{"formula": "GeSSe", "sg": "P3m1", "xc": "PET-OMat-S+D3(BJ) (machine-learned potential)", "compression modulus [GPa]": 37}
{"formula": "Cd4SSeTe2", "sg": "P3m1", "case": "P3m1-ordered, unlike-pair fraction 30%", "xc": "Stillinger-Weber (force field)", "compression modulus [GPa]": 48}
{"formula": "GaB5P6", "sg": "Cm", "xc": "MACE-MPA-0 (machine-learned potential)", "compression modulus [GPa]": 128}
{"formula": "MnFePt3Ni3", "sg": "Pmm2", "xc": "PET-OMat-S (machine-learned potential)", "compression modulus [GPa]": 139}
{"formula": "CaZnO2", "sg": "I41/amd", "xc": "MACE-MPA-0 (machine-learned potential)", "compression modulus [GPa]": 122}
{"formula": "fluorite-type CoSi2", "xc": "GFN1-xTB (tight binding)", "compression modulus [GPa]": 174, "measured": "CoSi2 (Fm-3m): bulk modulus 158 GPa (298 K, 660 Å film on Si(100), from fitted C11 and C12, Brillouin scattering)"}
{"formula": "cubic perovskite BaFeO3", "xc": "PET-OMat-S (machine-learned potential)", "compression modulus [GPa]": 118, "measured": "bulk modulus 120 GPa (powder X-ray diffraction in a diamond-anvil cell to 50 GPa)"}
{"formula": "MoO3-II", "sg": "P21/m", "xc": "rVV10", "compression modulus [GPa]": 56}
{"formula": "Ti4Hf2C5", "sg": "R-3m", "xc": "PET-OMat-S (machine-learned potential)", "compression modulus [GPa]": 196}
{"formula": "wurtzite SiGe", "sg": "P63mc", "xc": "GGA-PBE", "compression modulus [GPa]": 74}
{"formula": "Cu2ScGaO4", "sg": "P-3m1", "xc": "RPBE", "compression modulus [GPa]": 125}
{"formula": "Bi2O3", "sg": "Fd-3m", "xc": "SevenNet-l3i5+D3(BJ) (machine-learned potential)", "compression modulus [GPa]": 42, "measured": "Bi2O3 (alpha, monoclinic, P21/c): bulk modulus 85.4 GPa (powder, 300 K, high-pressure synchrotron XRD)"}
{"formula": "In4GaAlAs6", "sg": "P3m1", "xc": "LDA", "compression modulus [GPa]": 64}
{"formula": "SnSi4C5", "sg": "Cm", "xc": "PET-MAD-S 1.6 (machine-learned potential)", "compression modulus [GPa]": 195}
{"formula": "wurtzite BP", "sg": "P63mc", "xc": "PET-OMAD-S (machine-learned potential)", "compression modulus [GPa]": 162, "measured": "BP (F-43m): bulk modulus 173 GPa"}
{"formula": "VMoC2", "sg": "P4/mmm", "xc": "MACE-MPA-0 (machine-learned potential)", "compression modulus [GPa]": 350}
{"formula": "austenite (Fe)", "xc": "SevenNet-l3i5 (machine-learned potential)", "remark": "not the ground state", "compression modulus [GPa]": 123, "measured": "bulk modulus 127 GPa (fcc, zero-pressure term of linear pressure fit, synchrotron X-ray diffraction)"}
{"formula": "LaSH", "sg": "P4/nmm", "xc": "GGA-PBE", "compression modulus [GPa]": 73}
{"formula": "YInN2", "sg": "R-3m", "xc": "GGA-PBE", "compression modulus [GPa]": 152}
{"formula": "ZnSe", "sg": "P6222", "xc": "PET-OMAD-S+D3(BJ) (machine-learned potential)", "compression modulus [GPa]": 77, "measured": "ZnSe (cubic, F-43m): bulk modulus 59.5 GPa (single crystal, 298 K, from single-crystal elastic constants at constant E)"}
{"formula": "SI2", "sg": "P42/mnm", "case": "on the lattice of SeI2", "xc": "MACE-MPA-0+D3(BJ) (machine-learned potential)", "compression modulus [GPa]": 9}
{"formula": "FePd2PtNi4", "sg": "P4mm", "xc": "EAM (force field)", "compression modulus [GPa]": 174}
{"formula": "Ba2Si", "sg": "Fm-3m", "xc": "SevenNet-l3i5 (machine-learned potential)", "compression modulus [GPa]": 24}
{"formula": "vacancy-ordered double perovskite Cs2WCl6", "xc": "r²SCAN", "compression modulus [GPa]": 13}
{"formula": "MgSnN2", "sg": "R3m", "xc": "AM05", "compression modulus [GPa]": 113}
{"formula": "YSc2BN4", "sg": "I4/mmm", "xc": "GGA-PBEsol", "compression modulus [GPa]": 169}
{"formula": "Ti6GaPb", "sg": "P-6m2", "xc": "PET-OMat-S (machine-learned potential)", "compression modulus [GPa]": 112}
{"formula": "PbSiO3", "sg": "Cmcm", "xc": "PBE+D3(BJ)", "compression modulus [GPa]": 130, "measured": "PbSiO3 (P2/c): bulk modulus 52 GPa (synchrotron X-ray diffraction in a diamond anvil cell with helium)"}
{"formula": "Ti2HfCN2", "sg": "P3m1", "xc": "PET-OMat-S (machine-learned potential)", "compression modulus [GPa]": 252}
{"formula": "Zn2SnSiN4", "sg": "Pc", "xc": "MACE-MPA-0 (machine-learned potential)", "compression modulus [GPa]": 153}
{"formula": "HgSiNBi", "sg": "P3m1", "xc": "MACE-MPA-0 (machine-learned potential)", "compression modulus [GPa]": 50}
{"formula": "GdGa2AlO6", "sg": "Cm", "xc": "MACE-MPA-0+D3(BJ) (machine-learned potential)", "compression modulus [GPa]": 128}